With DFT (PBEsol), we obtain for Sr2Bi2S7 in Imma a volume per atom of 25.6 A^3/atom.
With WC, we obtain for CdZn5S4Se2 in P3m1 a volume per atom of 21.1 A^3/atom.
With r2SCAN+SOC, we obtain for K3InBr4 in I4/mmm (+1.2% biaxial strain in the (001) plane) a volume per atom of 36.9 A^3/atom.
With r2SCAN+rVV10+SOC, we obtain for CaPdAu in Imma a volume per atom of 19.5 A^3/atom.
Calculations on Ca2Pt2Ga in Immm with HSE12 yield a volume per atom of 21.3 A^3/atom.
Calculations on GaAl2As3 in I-4m2 (+1% uniaxial strain along [001]) with optPBE-vdW yield a volume per atom of 23.9 A^3/atom.
Calculations on ordered Ga0.5Al0.5P in P-4m2 (-1.6% biaxial strain in the (110) plane) with DFT-LDA yield a volume per atom of 19.7 A^3/atom.
Calculations on SrMgIn4Pd2 in Immm with SG4 yield a volume per atom of 22.6 A^3/atom.
With optB88-vdW, we obtain for WAu5 in P2/m a volume per atom of 17.8 A^3/atom.
Calculations on Ge4SSe2Te in P4mm with DFT-LDA yield a volume per atom of 22.0 A^3/atom.
With AM05, we obtain for Mo3Cr5 in P4/mmm a volume per atom of 12.8 A^3/atom.
With BEEF-vdW, we obtain for CdP2 in Pna21 a volume per atom of 24.3 A^3/atom. In the lab, CdP2 (Pna21) shows a volume of 23.07 Å³/atom (diffraction).
With EAM (force field), we obtain for FeNi5 in Cmmm a volume per atom of 11.0 A^3/atom.
With HSE06 hybrid DFT, we obtain for PtNiCuAl2 in Cm a volume per atom of 14.5 A^3/atom.
Calculations on Al6As5Sb in P3m1 with r2SCAN meta-GGA yield a volume per atom of 23.9 A^3/atom.
With HSEsol, we obtain for RuRh in Pmma a volume per atom of 13.0 A^3/atom.